WC gives AgInS₂O₈ (#12) a calculated energy gap of 2.30 eV.
In experiments on GaS (P63/mmc), the band gap is 2.62 eV (beta, hexagonal layered, single crystal, 10 K, optical transmission). r²SCAN0 gives β-gallium(II) sulfide a calculated energy gap of 3.39 eV.
DFT (r2SCAN) gives Sr₄Zr₃O₁₀ (#139) (under uniaxial strain of +2% in the [100] direction) a calculated energy gap of 3.71 eV.
WC predicts that CdPt₂Al (#123) has a calculated energy gap of 0.00 eV.
DFT (r2SCAN) gives La₃Pd₄Cu₄ (#71) ([100] axis strained by +1.5%, remaining dimensions unchanged) a calculated energy gap of 0.00 eV.
GW (G0W0@r²SCAN) gives ordered Mg₀.₅Zn₀.₅Se₀.₈₇₅Te₀.₁₂₅ (#156) a calculated energy gap of 2.26 eV.
revTPSS gives NaAlSiO₄ (#5) a calculated energy gap of 4.44 eV.
hybrid DFT (HSE06) predicts that wurtz-stannite Ag₂HgGeS₄ (#31) has a calculated energy gap of 1.40 eV.
DFT-PBEsol gives ordered Hg₀.₈Zn₀.₂Se₀.₂Te₀.₈ (#160) (under uniaxial strain of +1% in the [0001] direction) a calculated energy gap of 0.00 eV.
As measured, unstrained NbAl3 (tI8 (Al3Ti type), I4/mmm) has a band gap of 0 eV (a metal, no gap). MGGAC gives D022 niobium trialuminide (sheared by +0.75% between the [100] and [001] axes) a calculated energy gap of 0.00 eV.
hybrid DFT (HSE06) predicts that HfZr₂CoNi₂Al₃ (#38) (+2% (001) biaxial strain) has a calculated energy gap of 0.00 eV.
r²SCAN+D3(BJ) predicts that TaMo₂S₃Se₃ (#8) ((001) biaxial strain, ε_∥ = +1.5%, ε_⊥ = 0) has a calculated energy gap of 0.00 eV.